{"compound": "chromium sulfide chloride", "system": "atomically thin sheet, two layers, parallel, Cl over Cr", "method": "DFT (LDA)", "largest local magnetic moment (spin contribution) [μ_B]": 2.751}
{"compound": "Rb₂MnBr₂Cl₂", "space_group": "Cmm2", "system": "2 + 2 superlattice", "method": "MGGAC", "remark": "not the ground state", "largest local magnetic moment (spin contribution) [μ_B]": 4.579}
{"compound": "Am₂O₂BrCl", "space_group": "P4mm", "system": "1 + 1 superlattice", "method": "DFT-r2SCAN", "largest local magnetic moment (spin contribution) [μ_B]": 6.026}
{"compound": "NaCuMnTeSe", "space_group": "P3m1", "system": "3 + 3 superlattice", "method": "DFT-HSE06", "largest local magnetic moment (spin contribution) [μ_B]": 4.483}
{"compound": "paramontroseite VO2", "space_group": "Pnma", "method": "DFT-HSE06", "largest local magnetic moment (spin contribution) [μ_B]": 0.884}
{"compound": "Na₂ZnFeF₆", "space_group": "C2/m", "system": "1 + 1 superlattice", "method": "B3PW91", "largest local magnetic moment (spin contribution) [μ_B]": 3.715}
{"compound": "NaTmS2", "space_group": "R-3m", "method": "DFT-HSE06", "largest local magnetic moment (spin contribution) [μ_B]": 1.961}
{"compound": "KEuO₂", "space_group": "R3̄m", "method": "DFT-HSE06", "largest local magnetic moment (spin contribution) [μ_B]": 5.926}
{"compound": "rubidium tetrachloromanganate(II)", "space_group": "I4/mmm", "method": "DFT (LDA)", "remark": "not the ground state", "largest local magnetic moment (spin contribution) [μ_B]": 4.284, "magnetocrystalline anisotropy energy (MAE, easy axis positive) [meV per atom]": -0.004, "volumetric magnetocrystalline anisotropy Kmc (positive for easy axis, negative for easy plane) [MJ/m³]": -0.025, "orbital magnetic moment of the most magnetic element [μ_B]": 0.005, "expt.": "ordered moment 4.4 μB (tetragonal, for Mn, 4.2 K)"}
{"compound": "SrFeO2", "space_group": "Cmcm", "method": "SCAN+rVV10", "largest local magnetic moment (spin contribution) [μ_B]": 3.593, "expt.": "SrFeO2 (P4/mmm): ordered moment 3.6 μB (for Fe, at 10 K, by neutron diffraction, on a powder)"}
{"compound": "MoBO₄", "space_group": "I4̄", "method": "rSCAN", "largest local magnetic moment (spin contribution) [μ_B]": 0.816}
{"compound": "Ca2Eu2As2O", "space_group": "I4/mmm", "system": "1 + 1 superlattice", "method": "PBEsol+U", "largest local magnetic moment (spin contribution) [μ_B]": 6.742}
{"compound": "BaSrCuO₃", "space_group": "Pmmn", "system": "2 + 2 superlattice", "method": "DFT-HSE06", "remark": "doubtful", "largest local magnetic moment (spin contribution) [μ_B]": 0.191}
{"compound": "ZrTaNbMoS₈", "space_group": "Pm", "system": "2 + 2 superlattice", "method": "HSE06+D3(BJ)", "largest local magnetic moment (spin contribution) [μ_B]": 0.511}
{"compound": "Ce₂AgAuGe₂", "space_group": "P3m1", "system": "1 + 1 superlattice", "method": "DFT-HSE06", "largest local magnetic moment (spin contribution) [μ_B]": 0.993}
{"compound": "MgMnW2O8", "space_group": "P2", "system": "1 + 1 superlattice", "method": "PBEsol+U", "remark": "not the ground state", "largest local magnetic moment (spin contribution) [μ_B]": 4.629}
{"compound": "CoPd₂InSb", "space_group": "P6̄m2", "method": "DFT (LDA)", "remark": "doubtful", "largest local magnetic moment (spin contribution) [μ_B]": 0.101}
{"compound": "EuFCl", "space_group": "P4/nmm", "method": "WC", "largest local magnetic moment (spin contribution) [μ_B]": 6.809}
{"compound": "Rb₂MnBr₄", "space_group": "I4/mmm", "method": "DFT-PBEsol", "remark": "not the ground state", "largest local magnetic moment (spin contribution) [μ_B]": 4.397, "magnetocrystalline anisotropy energy (MAE, easy axis positive) [meV per atom]": -0.020, "volumetric magnetocrystalline anisotropy Kmc (positive for easy axis, negative for easy plane) [MJ/m³]": -0.097, "orbital magnetic moment of the most magnetic element [μ_B]": 0.009}
{"compound": "americium triiodide", "space_group": "P6₃/m", "method": "DFT-r2SCAN", "largest local magnetic moment (spin contribution) [μ_B]": 6.293}
{"compound": "iron(II) chloride", "system": "atomically thin sheet, two layers, turned 180°, Cl over Cl", "method": "HSEsol", "remark": "doubtful: the run may have ended in a false, metastable or unconverged electronic or spin state", "largest local magnetic moment (spin contribution) [μ_B]": 3.658}
{"compound": "neptunyl(VI) fluoride", "system": "atomically thin sheet", "method": "r2SCAN+rVV10", "largest local magnetic moment (spin contribution) [μ_B]": 1.107}
{"compound": "CsGdSeS", "space_group": "P2/m", "system": "1 + 1 superlattice", "method": "PBEsol+U", "largest local magnetic moment (spin contribution) [μ_B]": 6.873}
{"compound": "VMoMnGe", "space_group": "F4̄3m", "method": "DFT-PBEsol", "remark": "not the ground state; doubtful", "largest local magnetic moment (spin contribution) [μ_B]": 0.926}